Computed values

LDA run on Ag2AlBSe4 [I-4] finished: calculated widest DOS gap near the Fermi level E_F = 1.119 eV, calculated occupied-unoccupied gap = 1.119 eV
r2SCAN run on ScZn3AlO6 [R3m] finished: calculated widest DOS gap near the Fermi level E_F = 2.609 eV, calculated occupied-unoccupied gap = 2.609 eV
HSE06 run on CaWO4 [I41/a], Mn atom occupying a W lattice site, 12.5% Mn finished: calculated widest DOS gap near the Fermi level E_F = 2.254 eV, calculated occupied-unoccupied gap = 2.254 eV, total spin moment per cell = 1 μ_B, maximum local spin moment = 0.879 μ_B
rSCAN run on MgPbSSe [P-6m2], neutral Pb antisite on the Se site, 32-atom cell (remark: doubtful) finished: calculated widest DOS gap near the Fermi level E_F = 0.389 eV
LDA run on ordered Ge0.8125Si0.1875 [R3m] finished: calculated widest DOS gap near the Fermi level E_F = 0.215 eV, calculated occupied-unoccupied gap = 0.215 eV
HSE06 run on rhombohedral CsPbF3, neutral vacancy on the Pb sublattice, 30-atom cell finished: calculated widest DOS gap near the Fermi level E_F = 3.197 eV, calculated occupied-unoccupied gap = 1.554 eV
HSE06 run on AlNbO4 [F-43m], F atom occupying an O lattice site, 1 in 16 finished: calculated widest DOS gap near the Fermi level E_F = 4.839 eV, calculated occupied-unoccupied gap = 1.032 eV, total spin moment per cell = 1 μ_B
HISS run on RhTeBr, neutral vacancy on the Te sublattice in a sheet, 36-atom cell (remark: doubtful: a hybrid seldom loses a moment, so this one has probably kept a false state from its start) finished: calculated widest DOS gap near the Fermi level E_F = 0.769 eV, calculated occupied-unoccupied gap = 0.769 eV, total spin moment per cell = 0.000 μ_B, maximum local spin moment = 0.815 μ_B
DD-RSH-CAM run on Nb2O5 [C2/m], Pt substituting for Nb, 1 in 8 finished: calculated widest DOS gap near the Fermi level E_F = 4.198 eV, calculated occupied-unoccupied gap = 4.198 eV, total spin moment per cell = 1 μ_B, maximum local spin moment = 0.725 μ_B; vs measured: undoped Nb2O5 (orthorhombic, Pbam): band gap = 3.5 eV
GW (G0W0@HSE06) run on Sr2SnO4 [Pbam], neutral Sr interstitial, 28-atom cell (remark: doubtful) finished: calculated widest DOS gap near the Fermi level E_F = 1.639 eV; vs measured: undoped Sr2SnO4 (Cmce): optical gap = 4.6 eV (roughly, at an unstated temperature, by optical absorption)
PBEsol run on orthorhombic GdScO3, Rh atom occupying a Gd lattice site, 1 in 8 finished: calculated widest DOS gap near the Fermi level E_F = 1.508 eV, calculated occupied-unoccupied gap = 1.508 eV
r2SCAN run on TiTa3O6 [R-3] finished: calculated widest DOS gap near the Fermi level E_F = 0.696 eV, calculated occupied-unoccupied gap = 0.696 eV